According to DFT-r2SCAN, Ruddlesden–Popper Sr₃V₂O₇ (I4/mmm, No. 139) (+3.6% uniaxial strain along [100]) has a mean atomic volume of 12.7 Å³/atom.
Experimentally, Pb2MoO5 (C2/m) has a volume of 16.98 Å³/atom (diffraction). At the AM05 level, tetragonal lead oxymolybdate (Pb₂MoO₅) (I4mm, No. 107) shows a mean atomic volume of 18.7 Å³/atom.
When ZrSe3 (P21/m) is measured, the volume is 23.74 Å³/atom (diffraction). At the rev-vdW-DF2 level, monoclinic zirconium triselenide (ZrSe₃) (P2₁/m, No. 11) shows a mean atomic volume of 23.9 Å³/atom.
According to DFT-HSE06, orthorhombic Sr₃SiH₂ (Cmcm, No. 63) has a mean atomic volume of 25.3 Å³/atom.
According to DFT-r2SCAN, monoclinic zinc titanium telluride ZnTi₂Te₄ (C2/m, No. 12) has a mean atomic volume of 25.0 Å³/atom.
According to PET-OMAD-S+D3(BJ) (machine-learned potential), triclinic C₆H₁₀BrNPbS₂ (P-1, No. 2) has a mean atomic volume of 10.9 Å³/atom.
Experiment gives Cr3Ir (Pm-3n) at ambient pressure a volume of 12.71 Å³/atom (diffraction). According to DFT-r2SCAN, Cr3Ir (Pm-3n) (at 5 GPa) has a mean atomic volume of 12.0 Å³/atom.
According to DFT-PBEsol, trigonal germanium carbide (GeC) (P3m1, No. 156) has a mean atomic volume of 11.9 Å³/atom.
At the PET-MAD-S 1.6 (machine-learned potential) level, sigma-phase Ta₂Al (-0.5% uniaxial strain along [100]) shows a mean atomic volume of 16.9 Å³/atom.
At the DFT-PBEsol level, cubic gold tin antimonide AuSnSb (P2₁3, No. 198) shows a mean atomic volume of 24.3 Å³/atom.
According to DFT-PBEsol, trigonal ordered Cd₀.₁₂₅Mg₀.₈₇₅S₀.₇₅Se₀.₂₅ (P3m1, No. 156) has a mean atomic volume of 23.7 Å³/atom.
At the r2SCAN-L level, hexagonal manganese(II) carbodiimide (MnCN₂) (P6₃/mmc, No. 194) (remark: not the ground state) shows a mean atomic volume of 11.5 Å³/atom.
According to PET-OMAD-S (machine-learned potential), hexagonal Zr-Ta compound Zr₅Ta (P-62m, No. 189) has a mean atomic volume of 21.5 Å³/atom.
Experiment gives unstrained CuMnO2 (C2/m) a volume of 11.38 Å³/atom (diffraction). At the SevenNet-0 (machine-learned potential) level, CuMnO2 (P-1) (-1% biaxial strain in the (001) plane) shows a mean atomic volume of 12.0 Å³/atom.
At the SevenNet-0 (machine-learned potential) level, orthorhombic La-Ag-Pd compound La₂Ag₃Pd (Pmm2, No. 25) shows a mean atomic volume of 24.5 Å³/atom.
When VTe (P63/mmc) is measured, the volume is 20.61 Å³/atom (diffraction). According to DFT-PBEsol, VTe (Cmcm) has a mean atomic volume of 20.7 Å³/atom.